formula  symmetry  functional  result  measured
BaTi₆O₁₃ (barium hexatitanate)  No. 2  DFT-HSE06  computed minimum direct band gap 4.34 eV; computed E_gap with SO coupling 4.31 eV  -
Mn₄RbO₈  No. 12  DFT-HSE06  computed minimum direct band gap 2.26 eV  -
Nb₂ZnTl₄O₈  No. 12  DFT-HSE06  computed minimum direct band gap 3.19 eV; computed E_gap with SO coupling 3.12 eV; mass density 6.27 g/cm^3; decomposition energy ΔEd (compound minus competing phases) 57 meV per atom  -
Ge₂Si₄As  No. 164  DFT-HSE06  computed minimum direct band gap 1.14 eV  -
SnMgTl₂Te₄  No. 121  DFT-HSE06  computed minimum direct band gap 0.98 eV; computed E_gap with SO coupling 0.79 eV  -
AlHgSbTe  No. 25  DFT-HSE06  computed minimum direct band gap 0.51 eV  -
Ge9Si  I-4m2  DFT-HSE06  computed minimum direct band gap 0.95 eV  -
ScOF (scandium oxide fluoride)  No. 166  DFT-HSE06  computed minimum direct band gap 6.31 eV  -
Sb2O2ClF  Pc  r2SCAN+rVV10  computed minimum direct band gap 3.73 eV  -
Se₅S  No. 5  DFT-HSE06  computed minimum direct band gap 2.33 eV  -
orthorhombic-I ZrO2  Pbca  DFT-r2SCAN  computed minimum direct band gap 4.41 eV  ZrO2 (monoclinic, P21/c): smallest direct gap = 5.3 eV (electron energy loss spectroscopy)
ScSbO₄  No. 119  DFT-HSE06  computed minimum direct band gap 4.94 eV  -
LiAlP2S6  P-31c  HSE06+D3  computed minimum direct band gap 3.73 eV; mass density 2.58 g/cm^3; decomposition energy ΔEd (compound minus competing phases) -27 meV per atom  -
SbOF  P212121  DFT-HSE06  computed minimum direct band gap 4.85 eV  -
AlGaTlI₃  No. 11  DFT-HSE06  computed minimum direct band gap 1.98 eV  -
Mg₄B₆O₁₂S  No. 217  DFT-HSE06  computed minimum direct band gap 7.31 eV  -